Simulation summary

4H-silicon carbide, initial structure: P63mc, variant 2 by PBE => theoretical smallest direct gap 3.343 eV [lab value: SiC (3C, F-43m): smallest direct gap 6.0 eV (298 K)]
ScAgMnO4 (Pmc21) by r2SCAN => magnetic moment 0.43 μB/atom
Cu2Sc3GaO8 (R-3m), -1.5% biaxial strain in the (11-20) plane by HSE06 => largest spin moment on one atom 0.795 μB
GeSiO4 (I-4), (110)-plane biaxial strain: +0.75% by PET-OMat-S (machine-learned potential) => volume 16.1 Å³/atom
CuHfTiBi3 (Pmm2), shear strain of +4.5% between the [001] and [100] directions by PBE => density of states within about 0.2 eV of the Fermi level 0.688 states/eV per atom
GeWO5 (Pm) by PBEsol => volume 11.3 Å³/atom
Ga3Al3P4As2 (Pmm2) by BLYP => theoretical smallest direct gap 1.225 eV
CoAg2 (P-3m1) by EAM (force field) (remark: not the ground state) => bulk modulus 132 GPa
CdPbSi2O7 (C2) by revPBE => formation energy -1.70 eV/atom
Li2TaNbO6 (R-3), (0001)-plane biaxial strain: +3.6% by PBE => lattice constant a 5.398 Å, lattice constant c 13.53 Å, density 5.601 g/cm³, mean distance to the nearest neighbour 2.033 Å, shortest distance from O to its first shell of neighbours 2.008 Å, longest distance from O to its first shell of neighbours 2.133 Å
cubic perovskite STO, +1.5% biaxial strain in (111), no Poisson relaxation by PBE0 => theoretical smallest direct gap 4.284 eV [lab value: unstrained SrTiO3 (perovskite, Pm-3m): smallest direct gap 3.75 eV (ellipsometry)]
NaBrF (I4/mmm), pressurized to 4.5 GPa by GW (G0W0 from PBE) => theoretical band gap 3.10 eV
Ca2FeTaO6 (P4/mmm) by PBEsol => formation energy -2.58 eV/atom
LaLuAl2O6 (I-42m) by r2SCAN => theoretical band gap 4.43 eV
ZrNb3C2N2 (P3m1) by LAK => density of states within about 0.4 eV of the Fermi level 0.343 states/eV per atom
germanium disulfide (P42/nmc), (001)-plane biaxial strain: -4.5% by GW (G0W0 from PBE) => theoretical smallest direct gap 2.817 eV
Fe4B3 (C2/c) by PBEsol => magnetic moment 0.88 μB/atom
Li2O (Fm-3m), +1.2% biaxial strain in the (001) plane by PBE0@PBE => theoretical band gap 7.20 eV [lab value: unstrained Li2O (Fm-3m): band gap 8.0 eV (single crystal)]
Fe3PdN (Pm-3m) by PBE => elastic constant C44 79.66 GPa, largest spin moment on one atom 2.452 μB
CoFe (Pmm2), -3% biaxial strain in the (001) plane by MEAM (force field) => volume 11.0 Å³/atom [lab value: unstrained CoFe (Pm-3m): volume 11.66 Å³/atom (diffraction)]
cubic cesium lead bromide by HSE06@PBE => theoretical smallest direct gap 2.381 eV
AlInN2 (P4/mmm) by PBEsol => bulk modulus 206 GPa
Ba3Ru2O7 (I4/mmm) by MACE-MPA-0 (machine-learned potential) => elastic constant C44 47.28 GPa, Poisson's ratio (Hill average) 0.316, longitudinal speed of sound in a polycrystal 5.084 km/s, transverse speed of sound in a polycrystal 2.638 km/s, elastic Debye temperature 357.2 K
LaPd2Ge2 (I4/mmm) by r2SCAN => density of states within about 0.2 eV of the Fermi level 0.517 states/eV per atom
Cd2MgWO6 (I4/m) by PET-MAD-S 1.6 (machine-learned potential) => volume 11.5 Å³/atom
LiCu4PAs2 (P4/mmm), pressurized to 16 GPa by PET-OMAD-S (machine-learned potential) => volume 15.0 Å³/atom
CoZrNi2Si4 (Pm) by PW91 => volume 13.6 Å³/atom
Al2NP (P-6m2) by rVV10 => hole mass (harmonic mean over directions) 1.388 m_e
In2AlGaO6 (R3) by PBE => electron effective mass 0.22 m_e
Cd2SSe (P3m1), (0001)-plane biaxial strain: +1% by Stillinger-Weber (force field) => energy relative to the unstrained cell 2.020 meV/atom, mean in-plane stress, positive in tension 1.216 GPa
TaWSe4 (P-6m2), +2% uniaxial deformation along [11-20] by revPBE => density of states within about 0.2 eV of the Fermi level 0.427 states/eV per atom
NbCr2Ta3C6 (P3) by PBEsol => density of states within about 0.4 eV of the Fermi level 0.473 states/eV per atom